Calculated properties

Fe5B2Si [I4/mcm, no. 140] (under 12 GPa pressure) was studied in PBEsol+DMFT, where its largest long-lived d-shell local moment in the paramagnetic state equals 0.720 μ_B, its largest unscreened (instantaneous) d-shell local moment equals 1.847 μ_B and its m*/m_band equals 1.968.
Sr2Ga2Bi [Cmmm, no. 65] was studied in r2SCAN, where its cell volume per atom equals 29.4 Å³ per atom.
Within PBEsol, Zn3SnO [Pm-3m] is found to have a density of states within about 0.2 eV of the Fermi energy of 0.422 states/eV per atom.
Within LDA+U, AlCl3 [R-3, no. 148] is found to have a calculated smallest direct gap of 5.155 eV.
Within PET-OMAD-S (machine-learned potential), AgZn5 [Cmmm] is found to have a bulk modulus B of 110 GPa.
K2Ga2As3 [P21/c, no. 14] (ε_[100] = +2.25%, uniaxial) was studied in LDA, where its direction-averaged hole mass m_h (harmonic mean) equals 0.326 m₀.
Within HSE06, CsPbBr3 [P4/mbm, no. 127] (ε_[001] = -3%, uniaxial) (remark: doubtful: the result may have an error that comes from the set-up or the analysis) is found to have a CBM effective mass of 0.25 m₀.
Within HSE06, SrCa3MgIn3 [R-3m, no. 166] (R-3m-ordered, unlike-pair fraction 50%) is found to have a density of states within about 0.4 eV of the Fermi energy of 0.421 states/eV per atom.
Within v2-sregTM, Nb3Fe [P4/mmm, no. 123] is found to have a density of states within about 0.2 eV of the Fermi energy of 0.844 states/eV per atom, an average electron speed at the Fermi level of 4.328 10⁵ m/s, a spin polarization near the Fermi level of 19.73 % and a maximum local spin moment of 1.259 μ_B.
Within DSH+SOC, gamma-TeO2 [P212121] (+1% uniaxial strain along [001]) is found to have a calculated smallest direct gap of 5.451 eV and a median energy of optical transitions of 8.902 eV. As measured, unstrained TeO2 (alpha-TeO2 (paratellurite), P41212) has a smallest direct gap of 3.79 eV (powder, diffuse reflectance spectroscopy).
Within HSE06, Mn5CoSi6 [Immm] (remark: not the ground state; doubtful) is found to have a cell volume per atom of 14.0 Å³ per atom.
In3NAs2 [P3m1, no. 156] (under 4 GPa pressure) was studied in r2SCAN, where its cell volume per atom equals 22.7 Å³ per atom.